First-principles data

According to LAK, MgZrRu₄ (No. 216) (cell parameters taken from MgZrCo₄) has a computed band gap of 0.0 eV.
Experiment gives unstrained BaSi2 (phase not stated) a band gap of 1.3 eV (approximate value). According to HSE, trigonal BaSi2 (P-3m1) (-1.5% biaxial strain in the (10-10) plane) has a computed band gap of 0.0 eV.
According to GGA-PBEsol, NaMgAs (No. 216) has a computed band gap of 0.9 eV.
At the HSE level, HfNb2Ru3N6 (P312) shows a computed band gap of 0.0 eV.
At the PBE0+SOC level, Nb₃N₅ (No. 63) shows a computed band gap of 2.4 eV.
When unstrained Ba2InO3F (P4/nmm) is measured, the band gap is 4.28 eV (powder, diffuse reflectance). At the HSE level, Ba2InO3F (P4/nmm) (-1% biaxial strain in the (001) plane) shows a computed band gap of 3.6 eV.
At the HISS level, K₂ScSbS₄ (No. 10) shows a computed band gap of 2.3 eV.
At the BEEF-vdW level, Ti₄V₄C₃N (No. 107) shows a computed band gap of 0.0 eV.
According to MS2, CdHgZn₂Se₄ (No. 111) has a computed band gap of 0.6 eV.
In the lab, Ta2O5 (phase not stated) shows a band gap of 3.9 eV. According to GGA-PBEsol, tantalum pentoxide (No. 65) has a computed band gap of 2.1 eV.
According to HSEsol, ZrTiTe4 (P2/m) (+5.4% shear strain between [010] and [100]) has a computed band gap of 0.0 eV.
According to LDA, B₃NP₂ (No. 44) (uniaxial strain ε = +1.5% along [010]) has a computed band gap of 0.6 eV.
According to HISS+SOC, BaRh2GaAs (I4mm) has a computed band gap of 0.0 eV.
According to HSEsol, CaMg₃Se₄ (No. 8) (P = 3 GPa) has a computed band gap of 2.8 eV.
At the HSE level, AgIn₂SnBi (No. 156) shows a computed band gap of 0.0 eV.
According to GW (G₀W₀@r2SCAN), ZrRu₂Si (No. 225) has a computed band gap of 0.6 eV.
At the HSE level, V2Ru3Zn (P4/mmm) (-1.6% uniaxial strain along [001]) shows a computed band gap of 0.0 eV.
According to GGA-PBEsol, Ag₃VS₃Se (No. 160) has a computed band gap of 0.7 eV.
At the HSE level, Li₃O (No. 162) (cell parameters taken from Ag₃O) shows a computed band gap of 0.0 eV.
According to PBEsol+DMFT, Sc₃Ni₆Zn₂In (No. 71) has a computed band gap of 0.0 eV.
At the HSE level, Bi₂Si₂O₇ (No. 12) (P = 12 GPa) shows a computed band gap of 4.1 eV.
According to r2SCANh, Li₂NbBiO₆ (No. 148) has a computed band gap of 2.8 eV.
According to HSE, MgCd₅S₆ (No. 8) (ε_biax = -3.6% in the (010) plane, all other strains zero) has a computed band gap of 2.6 eV.
At the revTPSS level, K₃ScCl₆ (No. 148) shows a computed band gap of 4.5 eV.
According to HSE, CaIr2B2 (Fddd) (on the lattice of SrIr2B2) has a computed band gap of 0.0 eV.
At the HSE level, MgRhZn (No. 74) (cell parameters taken from MgAgZn) shows a computed band gap of 0.0 eV.
At the HSE06+D3 level, carbon ditelluride (No. 205) shows a computed band gap of 2.1 eV.
At the TASK level, MgCdS₂ (No. 160) shows a computed band gap of 3.6 eV.
In the lab, unstrained CdSe (P63mc) shows a band gap of 1.7 eV (bulk). At the r²SCAN level, wurtzite CdSe (P63mc) (-1% biaxial strain in the (10-10) plane) shows a computed band gap of 1.1 eV.
According to r²SCAN, Na2SrPbI6 (R3) has a computed band gap of 3.8 eV.
According to HSE12, B₄PAsSb₂ (No. 121) (ε_biax = +3% in the (001) plane, all other strains zero) has a computed band gap of 1.4 eV.
According to r2SCAN+rVV10, ilmenite-type sodium manganese trichloride has a computed band gap of 3.5 eV.